Simulation summary

hybrid DFT (HSE06) predicts that La<sub>2</sub>Ir<sub>6</sub>Zn [No. 164] (remark: doubtful: it includes the strain energy of another functional's geometry) has a ΔE<sub>f</sub> of -0.4 eV/atom.
rev-vdW-DF2 gives MoCo<sub>2</sub>Al [No. 123] (remark: doubtful: it includes the strain energy of another functional's geometry) a ΔE<sub>f</sub> of -0.3 eV/atom.
DFT-PBEsol predicts that Pd<sub>3</sub>B [No. 182] has a ΔE<sub>f</sub> of -0.3 eV/atom.
DFT-PBEsol predicts that Fe<sub>2</sub>Co<sub>7</sub>Al<sub>3</sub> [No. 71] has a ΔE<sub>f</sub> of -0.3 eV/atom.
optPBE-vdW gives WPt<sub>8</sub> [No. 139] (remark: doubtful: it includes the strain energy of another functional's geometry) a ΔE<sub>f</sub> of -0.2 eV/atom.
DFT (LDA) predicts that WInO<sub>4</sub> [No. 164] (remark: doubtful: it includes the strain energy of another functional's geometry) has a ΔE<sub>f</sub> of -2.1 eV/atom.
hybrid DFT (HSE06) predicts that Ba3O [Cmme] (remark: doubtful: it includes the strain energy of another functional's geometry) has a ΔE<sub>f</sub> of -1.3 eV/atom.
WC predicts that Zr<sub>3</sub>Ti<sub>3</sub>GaSb<sub>2</sub> [No. 189] (remark: doubtful: it includes the strain energy of another functional's geometry) has a ΔE<sub>f</sub> of -0.7 eV/atom.
HSE06+D3(BJ) gives an isolated sheet of TaWS<sub>4</sub> [No. 59] (layer number N = 1) (remark: doubtful: it includes the strain energy of another functional's geometry) a ΔE<sub>f</sub> of -1.0 eV/atom.
GAM predicts that Ag<sub>4</sub>HgGe<sub>2</sub>S<sub>7</sub> [No. 9] (remark: doubtful: it includes the strain energy of another functional's geometry) has a ΔE<sub>f</sub> of -0.2 eV/atom.
MACE-MPA-0 (machine-learned potential) predicts that HfZrTa2Se8 [C2/m] (remark: doubtful: it includes the strain energy of another functional's geometry) has a ΔE<sub>f</sub> of -1.1 eV/atom.
RPA@r2SCAN gives Ta2Ti [P63/mmc] a ΔE<sub>f</sub> of 0.2 eV/atom.
SevenNet-0 (machine-learned potential) predicts that MgSc<sub>2</sub>Se<sub>4</sub> [No. 111] has a ΔE<sub>f</sub> of -1.4 eV/atom.
OFR2 gives K<sub>2</sub>RhF<sub>6</sub> [No. 164] (remark: doubtful: it includes the strain energy of another functional's geometry) a ΔE<sub>f</sub> of -2.2 eV/atom.
r2SCAN+D3(BJ) predicts that Sb<sub>4</sub>AsPTeS<sub>3</sub> [No. 8] has a ΔE<sub>f</sub> of -0.2 eV/atom.
WC predicts that RbKN6 [I422] has a ΔE<sub>f</sub> of -0.2 eV/atom.
DFT-PBEsol gives Zn<sub>4</sub>STe<sub>2</sub>Se [No. 6] a ΔE<sub>f</sub> of -0.5 eV/atom.
DFT-PBEsol gives BaSrS12 [C2] a ΔE<sub>f</sub> of -0.6 eV/atom.
hybrid DFT (HSE06) predicts that Cu2NiO3 [Pmmn] (remark: not the ground state; doubtful: it includes the strain energy of another functional's geometry) has a ΔE<sub>f</sub> of -0.9 eV/atom.
r2SCAN+SOC predicts that Sr<sub>2</sub>SbSnP [No. 11] (remark: doubtful: it includes the strain energy of another functional's geometry) has a ΔE<sub>f</sub> of -0.9 eV/atom.
N12 gives La3CrAlS7 [P63] (remark: doubtful: it includes the strain energy of another functional's geometry) a ΔE<sub>f</sub> of -1.6 eV/atom.
LAK gives CsHg2TlSe4 [I222] a ΔE<sub>f</sub> of -0.5 eV/atom.
DFT (r2SCAN) gives HfTi3In2Al2 [I4mm] a ΔE<sub>f</sub> of -0.4 eV/atom.
DFT-PBEsol gives alpha-USi<sub>2</sub> a ΔE<sub>f</sub> of -0.3 eV/atom. Measurements on USi2 (I41/amd) find a formation enthalpy of -128.1 kJ/mol (tellurium reaction calorimetry).
rVV10 gives an isolated sheet of TaSn<sub>2</sub>S<sub>4</sub>Se<sub>2</sub> [No. 8] (layer number N = 1) a ΔE<sub>f</sub> of -0.5 eV/atom.
hybrid DFT (HSE06) predicts that MgGa<sub>2</sub> [No. 194] (remark: doubtful: it includes the strain energy of another functional's geometry) has a ΔE<sub>f</sub> of -0.1 eV/atom. As measured, MgGa2 (phase not stated) has a formation enthalpy of -27.72 kJ/mol (derived from measured fusion and liquid mixing enthalpies, fusion and mixing calorimetry).
DFT-PBEsol predicts that CaTi<sub>2</sub>N<sub>3</sub> [No. 71] has a ΔE<sub>f</sub> of -1.7 eV/atom.
DFT-PBEsol predicts that Mg<sub>3</sub>BeC<sub>2</sub> [No. 224] has a ΔE<sub>f</sub> of 0.4 eV/atom.
DFT (r2SCAN) predicts that Sr2ZnNAs [P21/m] has a ΔE<sub>f</sub> of -1.0 eV/atom.
DFT-PBEsol gives Sr<sub>2</sub>MgV<sub>2</sub>O<sub>8</sub> [No. 166] a ΔE<sub>f</sub> of -2.7 eV/atom.
MACE-MPA-0 (machine-learned potential) gives rock salt CdO (remark: doubtful: it includes the strain energy of another functional's geometry) a ΔE<sub>f</sub> of -1.1 eV/atom. Measurements on it find a formation enthalpy of -258.2 kJ/mol (monteponite).
MS0 predicts that Ta<sub>3</sub>NbW<sub>4</sub> [No. 107] has a ΔE<sub>f</sub> of -0.1 eV/atom.